Calculated properties

## GaAl$_{2}$TiO$_{6}$ (space group R3)
LDA (VWN) results
magnetization M: 0.1 Bohr magnetons per atom

## CoFe, (010) film, about 8 Å thick ({110} on the underlying cubic axes), with Mn for the outermost Fe
PBE results
magnetization M: 2.3 Bohr magnetons per atom

## Al$_{2}$AgCo(110) (space group P4/mmm), film 4.0 angstroms in thickness
PBEsol results
magnetization M: 0.1 Bohr magnetons per atom

## face-centered cubic Ni
LDA results
magnetization M: 0.6 Bohr magnetons per atom
lab value: saturation moment per atom = 0.6 μB (bulk)

## PdCo, slab cut parallel to the (11$\bar{2}$0) plane, with a thickness of about 8 Å
PBEsol results
magnetization M: 1.1 Bohr magnetons per atom

## FeCrBr$_{6}$ (space group R3), atomically thin sheet, number of layers: 2
rev-vdW-DF2 results
remark: not the ground state
magnetization M: 1.0 Bohr magnetons per atom

## CoPt, (11-20) film, about 8 Å thick ({110} on the underlying cubic axes), with Ni for the outermost Co
r2SCAN results
magnetization M: 1.0 Bohr magnetons per atom

## rhombohedral CrCl$_{3}$
rev-vdW-DF2 results
magnetization M: 0.8 Bohr magnetons per atom
lab value: saturation moment per atom = 0.72 μB (in a saturating field, magnetometry)

## Ti2Cl3Br3 (space group R3), sheet, 1 layer
optB88-vdW results
magnetization M: 0.2 Bohr magnetons per atom

## Mn$_{2}$LaSi$_{2}$ (space group I4/mmm)
PBE results
magnetization M: 0.7 Bohr magnetons per atom
lab value: net moment = 0.688 μB/atom (give or take 0.08, the ferromagnetic component of a canted order, at 3 K, by neutron diffraction, on a powder)

## layered perovskite VSr$_{2}$O$_{4}$(001), film 6.3 angstroms in thickness
r2SCAN results
magnetization M: 0.1 Bohr magnetons per atom

## MnP$_{2}$GeSe$_{6}$ (space group C2)
PBE results
magnetization M: 0.5 Bohr magnetons per atom